Compound & Space group & System & Method & Result & lab value \\
\hline
CaMgAsCl & R-3m & under 6 GPa pressure & HLE16 & calculated smallest direct gap 3.229 eV & - \\
KSrHgAs & F-43m & - & DFT-PBEsol & lowest optical phonon at the zone centre (negative if imaginary) 57.59 cm⁻¹; birefringence (extraordinary less ordinary index) 0.000 & - \\
AuO2F6 & P-1 & at 2 GPa & vdW-DF-C09 & volume 11.8 Å³/atom & AuO2F6 (P-1) at ambient pressure: volume 13.27 Å³/atom (diffraction) \\
FeTaO4 & I-4m2 & -3.6% biaxial strain in the (001) plane & DFT-HSE06 & highest zone-centre vibration of the computed cell 1033 cm⁻¹; energy relative to the unstrained cell 32.67 meV/atom; mean in-plane stress, positive in tension -11.54 GPa & - \\
Ti2ZrS3Se3 & P3m1 & under 2 GPa pressure & HSE06+D3(BJ) & density of states within about 0.2 eV of the Fermi level 0.109 states/eV per atom & - \\
ordered Mg0.5Zn0.5O & Pmmn & +2% equibiaxial strain in (100) & rigid-ion Morse (force field) & energy relative to the unstrained cell 8.030 meV/atom; mean in-plane stress, positive in tension 6.729 GPa & - \\
Cu2Ga2S5 & P-3m1 & - & DFT (LDA) & calculated band gap 0.00 eV & - \\
Cs2PbCl2At2 & I4/mmm & under 1.5 GPa pressure & DFT-HSE06 & calculated band gap 2.93 eV & - \\